DFT results

Calculations on ZnMoO4 (space group I41/a) with r2SCAN+rVV10 (remark: without LO-TO splitting) yield a highest Γ-point phonon frequency of 868 cm-1. In the lab, ZnMoO4 (P2/c) shows a highest zone-centre phonon of 878 cm⁻¹ (powder, FT-Raman).

With DFT-LDA, we obtain for GeBi<sub>2</sub>SeTe<sub>3</sub> (space group R3m, #160) (remark: without LO-TO splitting) a highest Γ-point phonon frequency of 177 cm-1.

With PET-OMat-S (machine-learned potential), we obtain for NbV<sub>2</sub>C (space group Cmcm, #63) (remark: without LO-TO splitting) a highest Γ-point phonon frequency of 533 cm-1.

Calculations on VZr<sub>3</sub>Ti<sub>2</sub>N<sub>6</sub> (space group P-3m1, #164) with PET-OMat-S (machine-learned potential) (remark: without LO-TO splitting) yield a highest Γ-point phonon frequency of 547 cm-1.